{"compound": "ordered NbPtSe₂.₅Te₁.₅", "space_group": "P3m1", "method": "OFR2", "remark": "doubtful: the average over energy may be far from the value at the Fermi level itself, and can even change the other way", "electronic density of states near the Fermi level (within about 0.4 eV) [states/eV per atom]": 0.512}
{"compound": "YLuAl2O6", "space_group": "P-3m1", "method": "DFT-PBEsol", "cell volume per atom [Å^3/atom]": 11.5}
{"compound": "Si₆H₂₂N₂O₆P₂", "space_group": "P2₁/c", "method": "MACE-MPA-0+D3(BJ) (machine-learned potential)", "remark": "doubtful: it relaxed to a cell whose proportions differ from the given one's by over 8%", "G_H [GPa]": 6.02, "Young's modulus (Voigt–Reuss–Hill average) [GPa]": 15.69, "Poisson's ratio (Voigt–Reuss–Hill average)": 0.304}
{"compound": "Cs₂YScSe₄", "space_group": "P3̄m1", "system": "+2.4% (112̄0) biaxial strain", "method": "PET-MAD-S 1.6 (machine-learned potential)", "cell volume per atom [Å^3/atom]": 32.0}
{"compound": "Cu2HgSnSe2S2", "space_group": "Fmm2", "system": "-1.6% biaxial strain in the (001) plane", "method": "DFT-r2SCAN", "cell volume per atom [Å^3/atom]": 22.7}
{"compound": "ZrCo₅", "space_group": "F4̄3m", "system": "uniaxial [111] strain of -2.4%", "method": "DFT-PBEsol", "a-axis length [Å]": 6.601, "D_calc [g/cm^3]": 8.919, "⟨d_NN⟩ [Å]": 2.429, "shortest Zr nearest-neighbour distance [Å]": 2.714, "distance from Zr to its farthest first-shell neighbor [Å]": 2.872, "mean lateral strain ε_lat [%]": 0.775}
{"compound": "MgSnO₂", "space_group": "I4mm", "method": "DFT (LDA)", "compression modulus [GPa]": 67}
{"compound": "C2H7ClN4O4Se", "space_group": "P-1", "method": "rVV10", "cell volume per atom [Å^3/atom]": 10.9}
{"compound": "BaBF₅", "space_group": "Pmn2₁", "system": "+1% (001) biaxial strain", "method": "DFT-r2SCAN", "energy difference ΔE with respect to the unstrained lattice [meV atom⁻¹]": 0.330, "⟨σ_∥⟩ (tension positive) [GPa]": 0.926}
{"compound": "NiCo3Ge3Si", "space_group": "R3", "method": "DFT-r2SCAN", "remark": "doubtful: it includes the strain energy of another functional's geometry", "heat of formation [eV/atom]": -0.15}
{"compound": "AgGaS₂", "space_group": "Amm2", "method": "DFT-r2SCAN", "cell volume per atom [Å^3/atom]": 21.6, "lab value": "AgGaS2 (I-42d): volume 21.30 Å³/atom (diffraction)"}
{"compound": "La₂Pd₃Au₄", "space_group": "Fmmm", "system": "-2% (100) biaxial strain", "method": "DFT-r2SCAN", "a-axis length [Å]": 5.584, "cell parameter along the b axis [Å]": 9.215, "length of lattice vector c [Å]": 13.70, "D_calc [g/cm^3]": 13.05, "⟨d_NN⟩ [Å]": 2.804, "shortest La nearest-neighbour distance [Å]": 3.097}
{"compound": "Sc₃CoAg₂", "space_group": "Cmmm", "method": "DFT (LDA)", "theoretical band-gap energy [eV]": 0.00}
{"compound": "MgVO₃", "space_group": "Cmcm", "system": "+0.8% (100) biaxial strain", "method": "DFT-r2SCAN", "net spin moment [μB per atom]": 0.20}
{"compound": "WMo₂S₂Se₂Te₂", "space_group": "P3m1", "method": "rVV10", "cell volume per atom [Å^3/atom]": 22.6}
{"compound": "Sr₃Sb₂O₈", "space_group": "R3̄m", "system": "ε_biax = +2% in the (0001) plane, all other strains zero", "method": "GLLB-SC", "theoretical smallest direct gap [eV]": 5.521}
{"compound": "Ag₅Au₂", "space_group": "C2/m", "method": "DFT-HSE06", "theoretical band-gap energy [eV]": 0.00}
{"compound": "VSn₂S₂Se₄", "space_group": "C2/m", "method": "r2SCAN+rVV10", "net spin moment [μB per atom]": 0.11}
{"compound": "GaBP₂", "space_group": "P3m1", "system": "+1.6% (112̄0) biaxial strain", "method": "DFT-r2SCAN", "cell volume per atom [Å^3/atom]": 16.2}
{"compound": "ordered In₀.₂Ga₀.₈P₀.₄As₀.₆", "space_group": "Imm2", "method": "PET-MAD-S 1.6 (machine-learned potential)", "heat of formation [eV/atom]": -0.44}
{"compound": "MnCoPtAl", "space_group": "F4̄3m", "system": "+1% (110) biaxial strain", "method": "DFT (LDA)", "electronic density of states near the Fermi level (within about 0.2 eV) [states/eV per atom]": 0.362, "average band velocity magnitude at E_F [10⁵ m/s]": 5.056, "degree of spin polarisation around E_F [%]": 22.66, "maximum local spin moment [Bohr magnetons]": 3.225, "MAE per atom (> 0 for easy axis) [meV atom⁻¹]": -0.067, "MAE per unit volume (positive for easy-axis anisotropy) [MJ/m³]": -0.821}
{"compound": "C6H4Br2O2S", "space_group": "Pc", "method": "r2SCAN+D3(BJ)", "remark": "doubtful", "directionally averaged hole effective mass (harmonic mean) [mₑ]": 4.406}
{"compound": "ZrAgGe2", "space_group": "P4/nmm", "method": "MS-B86bl", "remark": "doubtful", "electronic density of states near the Fermi level (within about 0.2 eV) [states/eV per atom]": 0.456}
{"compound": "Hf₃Au₃Zn₃Al₂Ga", "space_group": "P1̄", "method": "r2SCAN+SOC", "electronic density of states near the Fermi level (within about 0.4 eV) [states/eV per atom]": 0.418}